Simulation summary

Task: estimate the MACE-MPA-0 (machine-learned potential) result for YTiO3 (P6_3/mmc, No. 194).
Answer: ΔEf -3.3 eV per atom

Task: estimate the DFT-PBE result for Cr2PSb (P-6m2) (remark: not the ground state).
Answer: ΔEf -0.1 eV per atom

Task: estimate the DFT-PBEsol result for BaSrPCl (P4/mmm, No. 123).
Answer: ΔEf -1.6 eV per atom

Task: estimate the PW91 result for NbV2MoO6 (R3, No. 146) (remark: doubtful: it includes the strain energy of another functional's geometry).
Answer: ΔEf -2.3 eV per atom

Task: estimate the PET-OMat-S (machine-learned potential) result for Ta3Ti2C5 (C2/m, No. 12).
Answer: ΔEf -0.8 eV per atom

Q: What does DFT-PBEsol give for Pt4Pd2GeSi2 (Immm, No. 71)?
A: The ΔEf is -0.6 eV per atom.

Q: What does DFT-PBEsol give for Ir2PtNiSi4 (Amm2, No. 38)?
A: The ΔEf is -0.6 eV per atom.

Q: What does r²SCAN+rVV10 give for LaAsO3 (P2_1/m, No. 11) (remark: doubtful: it includes the strain energy of another functional's geometry)?
A: The ΔEf is -2.8 eV per atom.

Task: estimate the DFT (LDA) result for CoPtNi2Si4 (Pm, No. 6).
Answer: ΔEf -0.7 eV per atom

Task: estimate the DFT-r2SCAN result for InGa2As3 (P3m1, No. 156).
Answer: ΔEf -0.4 eV per atom

Task: estimate the DFT-PBEsol result for Sc2V2NiAu (P4/mmm).
Answer: ΔEf -0.1 eV per atom

Q: What does MACE-MPA-0+D3(BJ) (machine-learned potential) give for MgZnO2 (P-6m2)?
A: The ΔEf is -2.2 eV per atom.

Task: estimate the DFT-PBEsol result for Ni3Cu (Cmmm, No. 65).
Answer: ΔEf 0.0 eV per atom

Q: What does DFT-r2SCAN give for TiTaMo2 (Fm-3m, No. 225)?
A: The ΔEf is -0.1 eV per atom.

Task: estimate the DFT-PBE result for a sheet of GeSSe.
Answer: ΔEf -0.1 eV per atom

Task: estimate the DFT-r2SCAN result for indium(II) telluride (R3m, No. 160) (remark: doubtful: it includes the strain energy of another functional's geometry).
Answer: ΔEf -0.5 eV per atom
In the lab, InTe (I4/mcm) shows a formation enthalpy of -71.2 kJ/mol (298.15 K, direct synthesis in a calorimetric bomb).

Q: What does DFT (LDA) give for TiSiN2O (Cm) (remark: doubtful: it includes the strain energy of another functional's geometry)?
A: The ΔEf is -2.0 eV per atom.

Q: What does DFT-r2SCAN give for InGa2AlS4 (P3m1, No. 156) (remark: doubtful: it includes the strain energy of another functional's geometry)?
A: The ΔEf is -0.8 eV per atom.

Q: What does PBE+D3(BJ) give for silicon(IV) sulfide (Pa-3, No. 205)?
A: The ΔEf is -0.4 eV per atom.
Experiment gives SiS2 (Ibam) a formation enthalpy of -0.8658 eV/atom (298 K).

Q: What does DFT-PBEsol give for TaNb3O8 (Pmmm, No. 47)?
A: The ΔEf is -2.7 eV per atom.

Q: What does MACE-MPA-0 (machine-learned potential) give for ZrHfSi2 (Pmmm)?
A: The ΔEf is -0.5 eV per atom.

Q: What does PBE+U give for Li4Ti3V2O12 (P-3, No. 147)?
A: The ΔEf is -2.9 eV per atom.

Q: What does rev-vdW-DF2 give for Li2C3 (C2/m, No. 12) (remark: doubtful: it includes the strain energy of another functional's geometry)?
A: The ΔEf is 0.2 eV per atom.

Task: estimate the rev-vdW-DF2 result for Pb2ZrHfO6 (Pmm2, No. 25) (remark: doubtful: it includes the strain energy of another functional's geometry).
Answer: ΔEf -2.8 eV per atom

Q: What does DFT-PBEsol give for Ru2PtNiSi4 (Pm, No. 6) (remark: doubtful: it includes the strain energy of another functional's geometry)?
A: The ΔEf is -0.7 eV per atom.

Q: What does DFT-PBEsol give for PtNi3Cu2Al4 (P3m1, No. 156)?
A: The ΔEf is -0.4 eV per atom.

Task: estimate the PBE+D3 result for BaPbSn2O6 (I-42m, No. 121).
Answer: ΔEf -1.7 eV per atom

Q: What does DFT-PBEsol give for BaSc2ZrO6 (R32, No. 155)?
A: The ΔEf is -3.3 eV per atom.

Task: estimate the PET-MAD-S 1.6 (machine-learned potential) result for barium lithium hydride (Pm-3m, No. 221).
Answer: ΔEf -0.6 eV per atom

Q: What does DFT-PBEsol give for chalcopyrite CuInSe2 (I-42d) (remark: doubtful: it includes the strain energy of another functional's geometry)?
A: The ΔEf is -0.4 eV per atom.
Experimentally, it has a formation enthalpy of -200 kJ/mol.

Task: estimate the PET-MAD-S 1.6 (machine-learned potential) result for SnGe4Se2Te3 (Cm, No. 8).
Answer: ΔEf -0.1 eV per atom

Task: estimate the DFT-PBE result for Y2GaN3 (I4/mmm, No. 139).
Answer: ΔEf -1.1 eV per atom